Computed values

Crystal  Symmetry  System  Functional  Remark  Calculated band gap [eV]  experimental value
BaZn3Ga  I4mm  (100) surface, 4.5 Å film  HSE12s  -  0.00  -
Ta8Zn  -  film, in (110) orientation,, thickness ~14 Å, Nb replacing the outermost Ta atoms  hybrid DFT (HSE06)  -  0.00  -
Cd2OS  I-42d  -  hybrid DFT (HSE06)  -  1.34  -
Ag3Au3In2  Pmmm  -  DFT-PBEsol  -  0.00  -
BiSbSe3  Cm  -  HSE06+D3  -  0.78  -
Ni2Si2Y3 (010)  Immm  6.1-Å-thick slab  hybrid DFT (HSE06)  -  0.00  -
hafnium(IV) oxide (HfO2)  P4_2/nmc  (100)-oriented surface, 3.6-Å-thick slab  optB88-vdW  doubtful: the cells may differ in a second way, such as a distortion that only some of them made, so their differences needn't come from the stated change  4.05  bulk HfO2 (P21/c): band gap = 5.9 eV
GaMgNiSr (11-20)  R3m  4.2-Å-thick slab  DFT (r2SCAN)  -  0.00  -
Co5FeZn2 (100)  I4/mmm  9.8-Å-thick slab  DFT-PBEsol  -  0.00  -
W8Mo  I4/mmm  (110) surface, 6.7 Å film  DFT-PBEsol  -  0.00  -
BaP2Pd8 (001)  C2/m  22.5-Å-thick slab  hybrid DFT (HSE06)  -  0.00  -
La2Pt2In  P4/mbm  -  HSE03  -  0.00  -
CCr2La2Si2  I4/mmm  -  hybrid DFT (HSE06)  -  0.00  -
AsGa3In2P4 (010)  Cm  8.0-Å-thick slab  HISS+SOC  -  2.16  -
AgCo2Cu  I4/mmm  -  optB86b-vdW+SOC  -  0.00  -
CuNi3  P4/mmm  -  DFT (LDA)  -  0.00  -